crystal & space group & system & functional & remark & result & experimental value \\
\hline
tetragonal La2PN & No. 123 & - & DFT (PBE) & - & isotropic shear modulus μ (Hill approximation) 53.55 GPa; E_VRH 131.8 GPa; elastic stiffness constant C11 152.3 GPa; elastic stiffness constant C12 53.25 GPa; elastic stiffness constant C13 38.51 GPa; elastic stiffness constant C33 166.9 GPa & - \\
stannite CZGSe & No. 121 & at a pressure of 6 GPa & DFT (PBE) & - & ΔV/V_0 -7.963 % & - \\
orthorhombic Al2AsNO8 & No. 16 & - & PBE+D3 & doubtful & directionally averaged hole effective mass (harmonic mean) 5.779 m_0 & - \\
hexagonal ThAu2 & No. 191 & - & DFT (LDA) & - & D(E) averaged from about 0.2 eV below to about 0.2 eV above E_F 0.609 states/eV per atom; mean magnitude of the group velocity on the Fermi surface 4.810 10⁵ m/s & - \\
tetragonal HfTaC2 & No. 123 & at a pressure of 15 GPa & DFT (PBE) & - & min. optical phonon freq. at Γ (imag. as negative) 169.0 cm⁻¹ & - \\
cubic Sn4SeS3 & No. 221 & - & revTPSS & - & average volume per atom 24.9 Å³/atom & - \\
monoclinic CrP2O7 & No. 4 & - & DFT (r2SCAN) & - & total magnetic moment per atom 0.20 μB per atom & - \\
orthorhombic MnCoPd3Pt3 & No. 25 & keeping the MnCoPd3Fe3 lattice & DFT (PBEsol) & - & total magnetic moment per atom 0.90 μB per atom & - \\
cubic CsPbBr3 & Pm-3m & at 1.5 GPa & MACE-MPA-0 (machine-learned potential) & - & average volume per atom 40.7 Å³/atom & CsPbBr3 (Pm-3m) at ambient pressure: volume 40.45 Å³/atom (diffraction) \\
anatase titania & - & uniaxially strained by -1.2% along [001] & rev-vdW-DF2 & doubtful: the differences between the cells may be largely numerical noise or rounding; without LO-TO splitting & highest optical phonon frequency at Γ 631 cm⁻¹ & unstrained TiO2 (anatase, I41/amd): highest zone-centre phonon 639 cm⁻¹ (powder, Raman) \\
wurtzite beryllium selenide & - & - & GFN1-xTB (tight binding) & - & E − E_ZB 9.82 meV atom⁻¹ & - \\
PbRu3O8 & C2/m & -3% uniaxial strain along [001] & WC & - & D(E) averaged from about 0.4 eV below to about 0.4 eV above E_F 0.584 states/eV per atom & - \\
1T-HfS2 & P-3m1 & +1% uniaxial strain along [1-100] & r²SCAN+D3(BJ)-ATM & - & strain-induced change in total energy 1.000 meV atom⁻¹; stress along the uniaxial loading direction (positive for tension) 1.416 GPa & - \\
trigonal TiTa2 & No. 164 & - & DFT (PBE) & - & average volume per atom 17.9 Å³/atom & - \\
trigonal MnNi4Co5 & No. 156 & uniaxially strained by +1.5% along [1-100] & PET-OMat-S (machine-learned potential) & - & strain-induced change in total energy 1.865 meV atom⁻¹; stress along the uniaxial loading direction (positive for tension) 3.676 GPa & - \\
monoclinic Pd3NiGe4 & No. 6 & at a pressure of 10 GPa & PET-OMat-S (machine-learned potential) & - & average volume per atom 14.9 Å³/atom & - \\
cubic PtMn3 & No. 221 & keeping the PtNi3 lattice & DFT (PBE) & - & total magnetic moment per atom 0.53 μB per atom & - \\
Zn2ZrTiO6 & R3 & - & rigid-ion Morse (force field) & - & isotropic shear modulus μ (Hill approximation) 60.58 GPa; E_VRH 160.6 GPa; elastic stiffness constant C11 306.6 GPa; elastic stiffness constant C12 124.4 GPa; elastic stiffness constant C13 77.45 GPa; elastic stiffness constant C33 231.3 GPa & - \\
hexagonal RbAlSiO4 & No. 173 & keeping the KAlSiO4 lattice & DFT (PBE) & - & mean distance to the closest neighbouring atom 1.847 angstrom; ⟨d_NN⟩ (Rb site, 9-fold coordination) 3.024 angstrom & - \\
MoReSe4 & - & sheet & MACE-MPA-0 (machine-learned potential) & - & formation enthalpy -0.49 eV/atom & - \\
trigonal Mg5ZnO6 & No. 157 & - & DFT (PBEsol) & - & CBM effective mass 0.31 m_0 & - \\
IrHf2TaO8 & Cmm2 & - & HSE06@PBE & - & computed E_gap 2.44 eV & - \\
HfNiSi2 & Pmn21 & +2.25% biaxial strain in the (001) plane & DFT (PBEsol) & - & average volume per atom 14.2 Å³/atom & - \\
Ni4Pt2Si3 & Amm2 & +1% uniaxial strain along [010], other dimensions held & DFT (PBE) & - & computed E_gap 0.00 eV & - \\
hexagonal WMoS2Te2 & No. 187 & - & MACE-MPA-0+D3(BJ) (machine-learned potential) & - & isotropic shear modulus μ (Hill approximation) 30.70 GPa; E_VRH 74.59 GPa; elastic stiffness constant C11 145.6 GPa; elastic stiffness constant C12 26.82 GPa; elastic stiffness constant C13 7.76 GPa; elastic stiffness constant C33 59.30 GPa & - \\
tetragonal Ba2YCu3O8 & No. 123 & -1% isotropic strain within the (001) plane & DFT (PBE) & - & D(E) averaged from about 0.4 eV below to about 0.4 eV above E_F 0.494 states/eV per atom; strain-induced change in total energy 2.457 meV atom⁻¹; mean in-plane stress σ_∥ (positive = tensile) -3.150 GPa & - \\
tetragonal CoPtSn4 & No. 123 & - & RPBE & - & D(E) averaged from about 0.2 eV below to about 0.2 eV above E_F 0.420 states/eV per atom; isotropic shear modulus μ (Hill approximation) 36.82 GPa; E_VRH 97.54 GPa; elastic stiffness constant C11 139.3 GPa; elastic stiffness constant C12 72.77 GPa; elastic stiffness constant C13 63.48 GPa & - \\
Li2Cu2SeTe & P4mm & - & PET-OMAD-S (machine-learned potential) & - & bulk modulus B 45 GPa & - \\
Pb2TiSnO6 & I4mm & -1% biaxial strain in the (001) plane & DFT (PBEsol) & - & unit-cell parameter a 5.597 angstrom; cell parameter along the c axis 8.185 angstrom; volumetric mass density 8.768 g/cc; mean distance to the closest neighbouring atom 2.063 angstrom; shortest O–neighbor distance in the first coordination shell 1.866 angstrom; distance from O to its farthest first-shell neighbor 2.116 angstrom & - \\
hexagonal diiron silicide (Fe2Si) & No. 194 & - & DFT (PBEsol) & - & total magnetic moment per atom 1.03 μB per atom & - \\
hexagonal Cu2AsCl & No. 187 & at a pressure of 4 GPa & PBE+D3(BJ) & - & average volume per atom 18.1 Å³/atom & - \\
Lu2BiAlO6 & I4/m & - & DFT (PBEsol) & doubtful & directionally averaged hole effective mass (harmonic mean) 2.700 m_0 & - \\